Simulation summary

Ti$_4$AlSi$_4$Ge$_3$ [C2] / SCAN / average DOS within approximately ±0.4 eV of the Fermi level: 0.419 states/eV per atom
ordered PbS$_{0.5}$Se$_{0.5}$(11-20) surface [R-3m], 8.6 Å thick / HSE06 / EA: 3.20 eV
Fe3CoNi3 [Imm2], (100) surface, 3.7 Å film / PBEsol / mean nearest-neighbor separation: 2.331 Å / film thickness measured between the outermost atomic centers: 2.322 Å / minimum nearest-neighbour distance: 2.200 Å
ordered ZrSe$_{1.25}$S$_{0.75}$ [P1] / PET-MAD-S 1.6 (machine-learned potential) / highest Gamma-point phonon wavenumber of the calculated cell: 336.7 cm^-1 / alloy formation enthalpy from the P21/c parent compounds ZrS$_2$ and ZrSe$_2$: 14.61 meV/atom
In$_2$Ga$_2$SbP$_3$ [Cmm2] / WC / heat of formation: -0.19 eV per atom
InGa3Al2N6 [P3m1], Cd substituting for Al (site 1 of 2), 1 in 6 / PBEsol (remark: doubtful: the moment doesn't fit the electron count, so bands are partly filled on this k-mesh) / calculated widest gap in the density of states around E$_F$: 1.331 eV / calculated energy gap between occupied and unoccupied states: 0.000 eV
delafossite PdCoO$_2$ [R-3m], neutral vacant O site, 28-site supercell / PBE / average DOS within approximately ±0.4 eV of the Fermi level: 0.433 states/eV per atom
AgCrS$_2$ [R3m], neutral vacant S site (6-fold site), biaxial ε$_∥$ = -2% on (0001), 28 atoms/cell / PBEsol0 / calculated widest gap in the density of states around E$_F$: 1.800 eV / calculated energy gap between occupied and unoccupied states: 1.800 eV / cell spin magnetic moment: 21 μB / largest local magnetic moment (spin contribution): 2.833 μB
SnSSe [P3m1], atomically thin sheet, 3 ML / PET-OMAD-S+D3(BJ) (machine-learned potential) / energy of cleavage: 0.57 J/m^2
ordered RuP$_{0.5}$As$_{0.5}$(010) surface [Pmc2$_1$], 19.4 Å thick / vdW-DF-cx (remark: doubtful: it includes the strain energy of another functional's geometry) / surface energy: 2.40 J/m^2
ordered GaAs$_{0.5}$Sb$_{0.5}$(11-20) surface [P3m1], 8.3 Å thick / r2SCAN+rVV10 (remark: doubtful: it includes the strain energy of another functional's geometry) / surface energy: 0.59 J/m^2
ZrSnSe$_4$ [P2/m], atomically thin sheet, 2 ML / LDA / energy of cleavage: 0.32 J/m^2
FeB-type TiSi [Pnma], (100) surface, 16.3 Å film / PW91 (remark: doubtful: it includes the strain energy of another functional's geometry) / surface energy: 2.40 J/m^2
WSSe [R3m], atomically thin sheet, 2 ML / revPBE / calculated smallest direct gap: 1.080 eV [experimental value: WSSe (alloy, P63/mmc): optical gap = 1.77 eV (1 layer, micro-photoluminescence peak)]
SnGe$_2$SiO$_8$ [Cmmm] / r2SCAN / calculated widest gap in the density of states around E$_F$: 2.623 eV / calculated energy gap between occupied and unoccupied states: 2.623 eV
ordered InTe$_{0.5}$Se$_{0.5}$ [Pmn2$_1$], atomically thin sheet, 1 monolayer / rev-vdW-DF2 / valence band maximum below the vacuum level: 5.84 eV
PdNi$_2$(10-10) surface [P-3m1], 4.6 Å thick / r2SCAN (remark: doubtful: it includes the strain energy of another functional's geometry) / surface energy: 1.96 J/m^2
BiSbSeTe$_2$ [R3m], atomically thin sheet, 2 ML / revPBE+D3 / calculated smallest direct gap: 0.522 eV
rock-salt MgSe(001) surface, 8.2 Å thick / HSE06@PBE / EA: 3.17 eV
Hf$_2$CN [R-3m], P substituting for C, 1/7 substitution / PBEsol / average DOS within approximately ±0.4 eV of the Fermi level: 0.226 states/eV per atom
PdAu [R-3m], neutral vacant Au site, biaxial ε$_∥$ = +0.8% in (0001) ({111} in cubic indices), 32 atoms/cell, Au-rich chemical potentials / WC (remark: doubtful: it includes the strain energy of another functional's geometry) / energy of formation: 1.49 eV
AlH3 [R-3c], (11-20) surface, 11.0 Å film / PBE / valence band maximum below the vacuum level: 6.58 eV
ScInGa$_2$O$_6$ [R3] / PBEsol / atomic volume: 10.8 Å³/atom
cubic Li$_2$S(110) surface, 6.1 Å thick / PBE / valence band maximum below the vacuum level: 5.33 eV